Computed values

According to DFT-PBEsol, CdHg2MgS4 [P3m1] has an average volume per atom of 24.6 Å^3/atom.
At the DFT-PBEsol level, Ca3MgO [Pm-3m] shows an average volume per atom of 23.8 Å^3/atom.
At the DFT-PBEsol level, CoFeSiZr [P4222] (on the lattice of TiFeCoSi) shows an average DOS within approximately ±0.4 eV of the Fermi level of 0.753 states/eV per atom.
According to DFT-r2SCAN, Cu2GeS3 [Cm] (Cm order) has an average volume per atom of 18.5 Å^3/atom.
At the DFT-HSE06 level, CsK3S2 [P-4m2] shows a computed band gap of 2.90 eV.
At the r2SCAN+D3(BJ) level, Hf2Te6V [C2/m] shows a K0 of 26 GPa.
According to DFT-r2SCAN, Cs2Rb2HgSb2 [R-3m] (-1% biaxial strain in the (0001) plane) has an electron effective mass of 0.29 mₑ.
According to DFT-PBEsol, Ag2CrPd9 [P4/mmm] (no spin) has an average volume per atom of 14.6 Å^3/atom.
At the DFT-r2SCAN level, Ba5O14SrTi4 [Amm2] (+0.5% uniaxial strain along [001]) shows a lattice parameter along the a axis of 5.641 Å, a b-axis length of 5.641 Å, a c of 21.28 Å, a density of 5.837 g/cm3, a mean distance to the closest neighbouring atom of 2.167 Å and a smallest first-neighbour distance of strontium of 2.639 Å.
According to PET-OMAD-S (machine-learned potential), W4Ta3Mo9 [Pm-3m] (+1.6% biaxial strain in the (110) plane) has a total energy per atom referenced to zero strain of 9.137 meV atom⁻¹ and a mean in-plane normal stress in the tension-positive convention of 5.653 GPa.
According to rev-vdW-DF2, S4TaW [P-6m2] has a computed band gap of 0.00 eV.
According to HSE03, MgS3Y2 [P-3m1] has a K0 of 88 GPa.
According to WC, MgSc3Se [Cmmm] has an average DOS within approximately ±0.2 eV of the Fermi level of 0.849 states/eV per atom.
According to r2SCAN+D3(BJ), C17H22B10 [P-1] (at 0.5 GPa) has an average volume per atom of 8.7 Å^3/atom. Measurements on C17H22B10 (P-1) at ambient pressure find a volume of 9.63 Å³/atom (293 K, diffraction).
At the GW (G0W0@r2SCAN) level, C5H8Te3 [C2/c] (at 6 GPa) shows a computed band gap of 0.90 eV.
At the MACE-MPA-0 (machine-learned potential) level, BrO6SrTl [P312] shows an average volume per atom of 15.6 Å^3/atom.
At the EAM (force field) level, Ni3Pd [I4/mmm] shows an elastic tensor component C44 of 90.07 GPa, a Hill-averaged Poisson ratio of 0.328, a vL (polycrystal) of 4.946 km/s, a speed of sound (shear waves, polycrystal) of 2.503 km/s and a Debye temperature from elastic constants of 364.7 K.
At the HSE06+D3 level, CH2As4 [P1] shows an electron effective mass of 0.37 mₑ.
At the DFT-PBEsol level, BMn2 [Fddd] shows an average DOS within approximately ±0.4 eV of the Fermi level of 0.973 states/eV per atom.
At the rev-vdW-DF2 level, CdI6Mg2 [C2/m] (at 2 GPa) shows a computed direct gap Eg,dir of 2.300 eV.
According to DFT-r2SCAN, Ag2MnSe4Si [I-4] has an average volume per atom of 24.8 Å^3/atom.
At the DFT-HSE06 level, Nb4Ni3 [P6/mmm] shows a K0 of 210 GPa.
At the optB88-vdW level, AuLaO3 [Ama2] shows a formation energy per atom of -2.11 eV/atom.
According to rev-vdW-DF2, MoS5SeSn2 [P3m1] has an average volume per atom of 21.6 Å^3/atom.
At the DFT (LDA) level, CO2 [R-3c] (at 0.5 GPa) shows an electron effective mass of 0.73 mₑ.
At the DFT-r2SCAN level, C11b Cr2Al [I4/mmm] (at 2 GPa) shows an average DOS within approximately ±0.2 eV of the Fermi level of 0.778 states/eV per atom and an average band velocity magnitude at EF of 3.028 10⁵ m/s.
According to PBEsol+D3(BJ), SiCl3 [R-3] (-1.6% biaxial strain in the (0001) plane) has a computed band gap of 5.01 eV.
According to HSE06+D3(BJ), C14H14N4O6 [P-1] (at 1.5 GPa) has an average volume per atom of 8.3 Å^3/atom. Experiment gives C14H14N4O6 (P-1) at ambient pressure a volume of 9.58 Å³/atom (150 K, diffraction).
At the LDA+U+SOC level, CuF6Y [R-3] shows a magnetization M of 0.25 μB per atom.
According to DFT-HSE06, BiPSiZn [Cc] has a computed direct gap Eg,dir of 1.094 eV and a harmonic mean of the directional hole effective masses of 0.157 mₑ.
At the MACE-MPA-0 (machine-learned potential) level, AgInTe2 [I-42d] shows an average volume per atom of 35.1 Å^3/atom. In the lab, it shows a volume of 33.02 Å³/atom (diffraction).
At the DFT-HSE06 level, Co4Ga3Mo [P4/mmm] (remark: doubtful: a missing or small moment may come from starting with too little spin, or none) shows an average DOS within approximately ±0.2 eV of the Fermi level of 0.188 states/eV per atom.